Computed values

| Compound | Symmetry | Theory | Heat of formation [eV/atom] | measured |
|---|---|---|---|---|
| NbPtGa2 | P4/mmm | r²SCAN | -0.50 | - |
| SrPd3As2 | C2/m | r²SCAN | -0.74 | - |
| Li3LaSm2Se6 | C2/m | r²SCAN | -1.95 | - |
| C9H6OS | Pc | r2SCAN+rVV10 | -0.07 | - |
| Ni4PdAlAs | P4/mmm | r²SCAN | -0.41 | - |
| Sr3Mg7Ge4 | C2/m | r²SCAN | -0.44 | - |
| Rb4Y3ScS8 | R-3m | r2SCAN+rVV10 | -2.13 | - |
| low carnegieite (NaAlSiO4) | - | r²SCAN | -2.98 | NaAlSiO4 (nepheline, P63): formation enthalpy = -504 kcal/mol (298 K) |
| CuSnF6 | P-1 | r²SCAN | -2.38 | - |
| AcCrO4F | C2/m | r²SCAN | -2.89 | - |
| ScMn2CP | Cmcm | r²SCAN | -0.67 | - |
| RhCuGa2 | I-4m2 | r²SCAN | -0.40 | - |
| Zr2Cu2GeSiP2 | P-4m2 | r²SCAN | -0.77 | - |
| Zr3Ir6Si5 | Pmmn | r²SCAN | -1.01 | - |
| YScMg2Au4 | R-3m | r²SCAN | -0.79 | - |
| TlSb5S8 | Pc | r2SCAN+rVV10 | -0.35 | - |
| ZnSb | Imm2 | r2SCAN+rVV10 | -0.02 | ZnSb (Pbca): formation enthalpy = -15.8 kJ/mol (at 298 K, by drop solution calorimetry) |
| Co2As2O5 | P-1 | r2SCAN+U | -1.35 | - |
| RbAgSO4 | P31c | r²SCAN | -1.50 | - |
| Zr2Ni3CuIn2 | P3m1 | r²SCAN | -0.39 | - |
| Zr3SnO | Cmcm | r²SCAN | -1.41 | - |
| KEuPd2F8 | I422 | r²SCAN | -2.54 | - |
| ZrRu6Al5 | Immm | r²SCAN | -0.72 | - |
| Ni6In2N | P4/mmm | r²SCAN | -0.09 | - |